Calculated properties

DFT-PBEsol run on TaW3Mo2N6 in P3m1, trigonal, +0.8% biaxial strain in the (0001) plane finished: N(E) within ~0.4 eV of E_F = 0.496 states/eV per atom, strain energy per atom = 2.679 meV atom⁻¹, avg. in-plane stress (+ = tension) = 5.410 GPa
RPBE run on MnPt in P4/mmm, +3% biaxial strain in the (001) plane (remark: doubtful: the run may have ended in a false, metastable or unconverged electronic or spin state) finished: N(E) within ~0.4 eV of E_F = 0.480 states/eV per atom, largest atomic spin magnetic moment = 3.546 Bohr magnetons [lab value: unstrained MnPt (P4/mmm): ordered moment = 4.3 μB (powder, for Mn, 295 K, neutron diffraction)]
BLYP run on HfZrCrN3 in P3m1, trigonal finished: N(E) within ~0.4 eV of E_F = 0.321 states/eV per atom, largest atomic spin magnetic moment = 2.332 Bohr magnetons
DFT-PBEsol run on NbV4Si3 in I4/mcm, tetragonal finished: N(E) within ~0.4 eV of E_F = 0.748 states/eV per atom
DFT-PBEsol run on Ir15Al4 in P4/mmm, tetragonal finished: N(E) within ~0.4 eV of E_F = 0.950 states/eV per atom
PW91 run on WMo2N3 in P-3m1, trigonal finished: N(E) within ~0.4 eV of E_F = 0.460 states/eV per atom
DFT-PBEsol run on HfVO4 in P2_1, monoclinic, +1% biaxial strain in the (010) plane finished: N(E) within ~0.4 eV of E_F = 0.403 states/eV per atom, spin polarisation of the electronic states near the Fermi level = 96.89 %, largest atomic spin magnetic moment = 0.989 Bohr magnetons
DFT-r2SCAN run on CoNiSi4 in C2/m, monoclinic, -2.4% biaxial strain in the (001) plane finished: N(E) within ~0.4 eV of E_F = 0.159 states/eV per atom
DFT-PBE run on ordered Mo0.75W0.25Si2 in Immm, orthorhombic finished: N(E) within ~0.4 eV of E_F = 0.126 states/eV per atom
DFT-PBEsol run on Hf3TiAl2C2 in P-6m2 finished: N(E) within ~0.4 eV of E_F = 0.346 states/eV per atom, ΔE relative to the P3m1 configuration = -0.021 meV atom⁻¹
DFT-r2SCAN run on TiMoN2 in P-6, +1% uniaxial strain along [11-20] (remark: doubtful) finished: N(E) within ~0.4 eV of E_F = 0.210 states/eV per atom
DFT-PBEsol run on Nb2TiVO8 in Cm, monoclinic, -1.6% biaxial strain in the (001) plane finished: N(E) within ~0.4 eV of E_F = 0.382 states/eV per atom, spin polarisation of the electronic states near the Fermi level = 63.94 %, largest atomic spin magnetic moment = 1.218 Bohr magnetons, strain energy per atom = 6.566 meV atom⁻¹, avg. in-plane stress (+ = tension) = -5.423 GPa